Compound & Symmetry & Case & Functional & Remark & Bulk modulus B$_0$ [GPa] & measured \\
\hline
GaAl$_4$As$_5$ & Cm & - & GFN1-xTB (tight binding) & - & 65 & - \\
Sn$_6$SbAs$_3$ & R$\bar{3}$m & - & PET-OMat-S (machine-learned potential) & - & 34 & - \\
LuGa$_2$AlO$_6$ & Cm & - & MACE-MPA-0+D3(BJ) (machine-learned potential) & - & 147 & - \\
CoPtCu$_2$ & Cmmm & - & MACE-MPA-0 (machine-learned potential) & - & 167 & - \\
Y$_3$ScP$_4$ & Pm$\bar{3}$m & - & DFT (PBEsol) & - & 93 & - \\
Cd$_2$SSe & P3m1 & - & SevenNet-0 (machine-learned potential) & - & 47 & - \\
NbCo$_2$Ru & P4/mmm & - & SevenNet-0 (machine-learned potential) & - & 224 & - \\
V6PtPd & Pm-3 & - & DFT (PBEsol) & - & 228 & - \\
Ag2TaNbO6 & R3 & - & SevenNet-0 (machine-learned potential) & - & 124 & - \\
YAlO3 & R32 & - & r2SCAN meta-GGA & - & 188 & YAlO3 (Pnma): bulk modulus = 204 GPa (room-temperature measured value quoted from Poirier) \\
SnSiS$_4$ & Fmm2 & - & MACE-MPA-0 (machine-learned potential) & - & 16 & - \\
ScBi2AlO6 & R3 & - & vdW-DF-C09 & - & 151 & - \\
fcc Ag & - & - & DFT (PBE) & - & 91 & bulk modulus = 103.8 GPa (300 K, adiabatic) \\
ZnAl$_2$S$_2$Se$_2$ & Cmm2 & - & DFT-LDA & - & 56 & - \\
InN & Fm$\bar{3}$m & lattice fixed to that of YN & r2SCAN meta-GGA & - & 84 & unstrained InN (rocksalt, Fm-3m): bulk modulus = 170 GPa \\
CsCl-type LiAg & Pm-3m & - & PBE+D3(BJ) & - & 56 & - \\
Na$_4$BaS$_2$Cl$_2$ & P4/mmm & - & PET-MAD-S 1.6 (machine-learned potential) & - & 23 & - \\
MnRu$_3$B$_2$C$_2$ & P$\bar{6}$m2 & - & SevenNet-l3i5 (machine-learned potential) & - & 264 & - \\
antiperovskite Co$_3$GaN & - & - & DFT (PBEsol) & - & 242 & - \\
NiCu2 & Fm-3m & - & r2SCAN meta-GGA & - & 135 & - \\
SiGeO4 & Cmmm & - & DFT (PBEsol) & - & 270 & - \\
Li2Ca4ZnCd & R-3m & - & PET-MAD-S 1.6 (machine-learned potential) & - & 26 & - \\
CdZn$_9$ & Amm2 & - & SevenNet-0 (machine-learned potential) & doubtful: it relaxed to a cell whose proportions differ from the given one's by over 8% & 57 & - \\
SrHfBr$_2$ & P$\bar{3}$m1 & - & PET-MAD-S 1.6 (machine-learned potential) & - & 36 & - \\